Within r²SCAN, güggenite (Cu2MgO3) is found to have a volume per atom of 9.9 Å³ per atom. When Cu2MgO3 (Pmmn) is measured, the volume is 9.94 Å³/atom (diffraction). GaIn3P2As2 in Amm2, orthorhombic was studied in r²SCAN, where its ΔEf equals -0.38 eV/atom. VMo2 in P21/m was studied in r²SCAN, where its a-axis lattice constant equals 2.712 angstrom, its lattice parameter b equals 4.376 angstrom, its lattice parameter c equals 7.517 angstrom, its crystal density equals 9.041 g/cm3, its mean nearest-neighbour distance equals 2.604 angstrom and its lattice parameter β (conventional cell) equals 90.42 °. Within SevenNet-0+D3(BJ) (machine-learned potential), CoZnCsH6 in P312, trigonal is found to have a ΔEf of -0.16 eV/atom. ZnHgSSe in P2/m, monoclinic (in the CdZnSSe lattice) was studied in r²SCAN, where its mean nearest-neighbour distance equals 2.685 angstrom and its average of the 6 shortest interatomic distances from the Hg site equals 2.703 angstrom. Within MACE-MPA-0 (machine-learned potential), CdMgSi2As4 in I-4, tetragonal is found to have a polycrystalline shear modulus in the Voigt-Reuss-Hill approximation of 24.42 GPa, a Young's modulus (Voigt–Reuss–Hill average) of 65.35 GPa, an elastic stiffness constant C11 of 101.3 GPa, an elastic stiffness constant C12 of 62.36 GPa, an elastic stiffness constant C13 of 56.66 GPa and an elastic stiffness constant C33 of 70.07 GPa. Within PET-OMat-S (machine-learned potential), In2AgAu2Pd in R3m, rhombohedral is found to have an elastic stiffness constant C11 of 73.53 GPa, an elastic stiffness constant C12 of 78.32 GPa, an elastic stiffness constant C13 of 74.92 GPa, an elastic stiffness constant C33 of 95.88 GPa and an elastic stiffness constant C44 of 23.15 GPa. Within r²SCAN, AlWO4 in C2/m, monoclinic (remark: doubtful) is found to have an orientationally averaged effective hole mass (harmonic average) of 5.101 m_0. Within MS2, Ca2HgO2Cl2 in C2/m is found to have a computed band gap of 3.76 eV. B5NPAs3 in Imm2, orthorhombic was studied in PBEsol, where its volume per atom equals 11.5 Å³ per atom. Ga4Au3PdY2 in P-4m2, tetragonal was studied in AM05 (remark: doubtful: it includes the strain energy of another functional's geometry), where its ΔEf equals -0.67 eV/atom. Within PBEsol, Mg4Ti5 in I4/mmm, tetragonal is found to have a magnetic moment per atom of 0.07 μ_B/atom. Al2B3As3Sb2 in Imm2, orthorhombic was studied in PET-OMat-S (machine-learned potential), where its frequency of the lowest Γ-point optical mode (negative values denote imaginary frequencies) equals 41.61 cm^-1. Within PET-MAD-S 1.6 (machine-learned potential), AlGaPSb in P3m1, trigonal is found to have an elastic stiffness constant C44 of 29.34 GPa, a Poisson's ratio (Hill) of 0.263, a Vickers hardness predicted by an empirical model of 5.090 GPa, an isotropic aggregate VP of 5.004 km s⁻¹, a polycrystalline transverse sound velocity of 2.840 km s⁻¹ and a θD from elastic constants of 322.4 K. Within PET-OMat-S+D3(BJ) (machine-learned potential), In2B2Al3Sb7 in R3m, rhombohedral is found to have an elastic stiffness constant C44 of 22.20 GPa, a Poisson's ratio (Hill) of 0.305, a Vickers hardness predicted by an empirical model of 3.648 GPa, an isotropic aggregate VP of 4.095 km s⁻¹, a polycrystalline transverse sound velocity of 2.170 km s⁻¹ and a θD from elastic constants of 239.6 K. Within PBEsol, TiO2 (titania) in P3121, trigonal (remark: doubtful) is found to have an orientationally averaged effective hole mass (harmonic average) of 1.692 m_0. As measured, TiO2 (anatase, I41/amd) has a hole mass of 0.8 m_e (298 K). AmO2 (americium dioxide) in I41/amd, tetragonal was studied in PBEsol+SOC, where its largest single-site spin moment (m_max) equals 4.829 Bohr magnetons and its maximum absolute m_orb over all atomic sites equals 1.481 Bohr magnetons. ZrTiS4 in C2/m was studied in r²SCAN, where its crystal density equals 3.334 g/cm3, its mean nearest-neighbour distance equals 2.406 angstrom, its a-axis lattice constant equals 11.82 angstrom, its lattice parameter b equals 4.969 angstrom, its lattice parameter c equals 9.936 angstrom and its lattice parameter β (conventional cell) equals 114.1 °. Nb3B4 in Immm, orthorhombic was studied in r²SCAN, where its D(E) averaged from about 0.2 eV below to about 0.2 eV above EF equals 0.278 states/eV per atom. Within r²SCAN, Cr2Mo2C3 in C2/m, monoclinic ([010] axis strained by +1.5%, remaining dimensions unchanged) is found to have a computed band gap of 0.00 eV. Within r²SCAN, NiCo3Fe4B4 in Amm2, orthorhombic is found to have a n at 589 nm of 3.332 and a n at 193 nm of 1.597. Within PBEsol, Lu3In5 in Cmmm (on the lattice of Sc3In5) is found to have a bulk modulus of 90 GPa. MoTa4SSe9 in R3m, rhombohedral (+1.2% biaxial strain parallel to (0001)) was studied in rev-vdW-DF2, where its D(E) averaged from about 0.4 eV below to about 0.4 eV above EF equals 0.544 states/eV per atom. Ta2O5 (tantala) in P-1, triclinic was studied in rev-vdW-DF2, where its effective mass of electrons equals 1.14 m_0. Zn3SSeTe in Imm2, orthorhombic was studied in Stillinger-Weber (force field), where its volume per atom equals 23.8 Å³ per atom. Kr (krypton) in P63/mmc, hexagonal (external pressure of 1.5 GPa) was studied in DD-RSH-CAM, where its computed band gap equals 11.95 eV. In the lab, Kr (solid, Fm-3m) at ambient pressure shows a band gap of 11.61 eV. Within PBEsol, AuAgCu8 in P2/m, monoclinic is found to have a θD from elastic constants of 318.6 K. Within PBEsol+DMFT, Fe2CrTe4 in Cm, monoclinic (in the CrV2Te4 lattice) is found to have a largest persistent d-electron local moment in the paramagnet of 3.290 Bohr magnetons and a max. instantaneous d moment of 3.542 Bohr magnetons. AgCsO2 in Cmcm, orthorhombic was studied in GW (G0W0@HSE06), where its computed smallest direct gap equals 4.204 eV. Fe2Ca2N3 in C2/m, monoclinic (-1.6% uniaxial strain parallel to [010]) was studied in r²SCAN, where its volume per atom equals 12.2 Å³ per atom. GaFe2La in P63/mmc, hexagonal was studied in HSE06, where its D(E) averaged from about 0.2 eV below to about 0.2 eV above EF equals 0.650 states/eV per atom, its spin polarization near EF equals -33.96 % and its largest single-site spin moment (m_max) equals 2.659 Bohr magnetons. TiBaP2 in R-3m, rhombohedral was studied in PET-OMat-S (machine-learned potential), where its ΔEf equals -0.90 eV/atom.